{"compound": "Fe2ClI5", "space_group": "Amm2", "method": "r²SCAN+rVV10", "atomic volume [Å³/atom]": 32}
{"compound": "La₂Zn₃Si", "space_group": "#69", "method": "HISS", "atomic volume [Å³/atom]": 23}
{"compound": "ZrWGe2Si2", "space_group": "C2/m", "system": "at 2.5 GPa", "method": "DFT-PBEsol", "atomic volume [Å³/atom]": 15}
{"compound": "Ca₃PbSn₂O₉", "space_group": "#164", "method": "DFT-HSE06", "atomic volume [Å³/atom]": 14}
{"compound": "Bi2SbTe3", "space_group": "P-3m1", "system": "-1.5% uniaxial strain along [0001]", "method": "r²SCAN+D3(BJ)", "atomic volume [Å³/atom]": 34}
{"compound": "C₂₈H₂₂O₂S₄", "space_group": "#14", "system": "at 0.5 GPa", "method": "rVV10", "atomic volume [Å³/atom]": 10, "measured": "C28H22O2S4 (P21/c) at ambient pressure: volume = 10.96 Å³/atom (173 K, diffraction)"}
{"compound": "In₂Ga₃P₃Sb₂", "space_group": "#160", "method": "DFT-r2SCAN", "atomic volume [Å³/atom]": 26}
{"compound": "Sc₆In₂ON", "space_group": "#123", "method": "DFT-r2SCAN", "atomic volume [Å³/atom]": 18}
{"compound": "CaAgBi₂", "space_group": "#129", "method": "DFT-HSE06", "atomic volume [Å³/atom]": 27}
{"compound": "Pd₆Se", "space_group": "#166", "method": "GFN1-xTB (tight binding)", "atomic volume [Å³/atom]": 16}
{"compound": "Ga₃BN₃P", "space_group": "#8", "method": "BEEF-vdW", "atomic volume [Å³/atom]": 12}
{"compound": "scheelite SrWO₄", "space_group": "#88", "system": "ε_[110] = -3%, uniaxial", "method": "DFT-r2SCAN", "atomic volume [Å³/atom]": 15}
{"compound": "BaSn5", "space_group": "P6/mmm", "method": "DFT-r2SCAN", "atomic volume [Å³/atom]": 30}
{"compound": "Rh2Pd3", "space_group": "R-3m", "system": "at 8 GPa", "method": "SG4", "atomic volume [Å³/atom]": 14}
{"compound": "LaCr₂AlO₆", "space_group": "#146", "method": "r²SCAN+rVV10", "remark": "not the ground state", "atomic volume [Å³/atom]": 11}
{"compound": "Ta₂GaC MAX phase", "space_group": "#194", "method": "DFT-r2SCAN", "atomic volume [Å³/atom]": 14}
{"compound": "Ba₂ZrTaO₆", "space_group": "#225", "method": "AM05", "atomic volume [Å³/atom]": 14}
{"compound": "Ga₈P₂As₄BiSb", "space_group": "#121", "method": "GFN1-xTB (tight binding)", "atomic volume [Å³/atom]": 26}
{"compound": "BaNiS₃", "space_group": "#194", "method": "DFT-r2SCAN", "atomic volume [Å³/atom]": 22}
{"compound": "BaCa2NP", "space_group": "P4/mmm", "system": "at 4.5 GPa", "method": "DFT (LDA)", "atomic volume [Å³/atom]": 22}
{"compound": "Ba₂PtNiS₆", "space_group": "#225", "system": "at 2 GPa", "method": "TM", "atomic volume [Å³/atom]": 20}
{"compound": "Hf₅Pd₃", "space_group": "#123", "method": "DFT-PBEsol", "atomic volume [Å³/atom]": 19}
{"compound": "CsLiTeBr₄Cl₂", "space_group": "#5", "method": "MACE-MPA-0+D3(BJ) (machine-learned potential)", "atomic volume [Å³/atom]": 36}
{"compound": "MgTaCo4Ga2", "space_group": "P4/mmm", "method": "MACE-MPA-0 (machine-learned potential)", "atomic volume [Å³/atom]": 13}
{"compound": "Pd₂AuTl", "space_group": "#123", "method": "DFT-PBEsol", "atomic volume [Å³/atom]": 17}
{"compound": "HgTe", "space_group": "P63/mmc", "system": "at 0.5 GPa", "method": "vdW-DF2", "atomic volume [Å³/atom]": 40, "measured": "HgTe (F-43m) at ambient pressure: volume = 33.50 Å³/atom (diffraction)"}
{"compound": "Sr₃In₂O₆", "space_group": "#139", "system": "+1.5% equibiaxial strain in (001)", "method": "DFT-PBEsol", "atomic volume [Å³/atom]": 16}
{"compound": "La₃Al₂In₄", "space_group": "#12", "method": "DFT-PBEsol", "atomic volume [Å³/atom]": 26}
{"compound": "Ti₂SnPtS₈", "space_group": "#156", "method": "rev-vdW-DF2", "atomic volume [Å³/atom]": 20}
{"compound": "AuCd₅Ga₄", "space_group": "#166", "method": "DFT-PBEsol", "atomic volume [Å³/atom]": 19}
{"compound": "Mn6O", "space_group": "P-31m", "system": "-0.75% uniaxial strain along [11-20]", "method": "DFT-r2SCAN", "atomic volume [Å³/atom]": 10}
{"compound": "Cu2PtAl3", "space_group": "P4/mmm", "method": "DFT-r2SCAN", "atomic volume [Å³/atom]": 13}